Q: What does LDA give for Zr2As (I4/mmm)?
A: The average volume per atom is 18.7 Å3/atom.

Task: estimate the PET-OMAD-S (machine-learned potential) result for Li2IrGa (F-43m).
Answer: average volume per atom 12.9 Å3/atom
As measured, Li2IrGa (Fm-3m) has a volume of 13.77 Å³/atom (diffraction).

Task: estimate the PBEsol result for CaCdZn2Se4 (Pmm2).
Answer: average volume per atom 26.4 Å3/atom

Task: estimate the revPBE0 result for TlHgRhI6 (P312).
Answer: average volume per atom 42.7 Å3/atom

Task: estimate the r²SCAN result for zinc-blende BeSe ((001) plane strained biaxially by -1.5%).
Answer: average volume per atom 16.9 Å3/atom

Task: estimate the optB86b-vdW result for Ni4TiGe3 (Im-3m).
Answer: average volume per atom 12.7 Å3/atom

Q: What does r2SCAN+D3(BJ) give for Ca3SiO (Imma)?
A: The average volume per atom is 20.4 Å3/atom.
In the lab, Ca3SiO (Pnma) shows a volume of 20.98 Å³/atom (diffraction).

Q: What does HSE06 give for orthorhombic LaInO3 (Pnma) (-2.25% uniaxial strain along [100])?
A: The average volume per atom is 13.9 Å3/atom.
In experiments on unstrained LaInO3 (Pnma), the volume is 13.97 Å³/atom (295 K, diffraction).

Task: estimate the rev-vdW-DF2 result for Sc2InGaN4 (R3m).
Answer: average volume per atom 11.4 Å3/atom

Task: estimate the PBEsol result for Th2NAsO (P3m1) ((0001) plane strained biaxially by +1%).
Answer: average volume per atom 19.6 Å3/atom

Q: What does HSE06 give for LaSe2 (Immm) ((010) plane strained biaxially by +0.75%)?
A: The average volume per atom is 29.9 Å3/atom.

Q: What does HISS+SOC give for Cs2NaTa3O9 (P-3m1)?
A: The average volume per atom is 13.1 Å3/atom.

Task: estimate the LDA result for HgZnTe2 (Cm).
Answer: average volume per atom 30.1 Å3/atom

Q: What does HSE06 give for ScBiS3 (R3c)?
A: The average volume per atom is 24.0 Å3/atom.

Task: estimate the MS2 result for ZrRu2Ge (P4/mmm).
Answer: average volume per atom 15.1 Å3/atom

Q: What does HSE06 give for Cu2InGaS4 (I-4) (ε_[110] = -1.5%, uniaxial)?
A: The average volume per atom is 20.1 Å3/atom.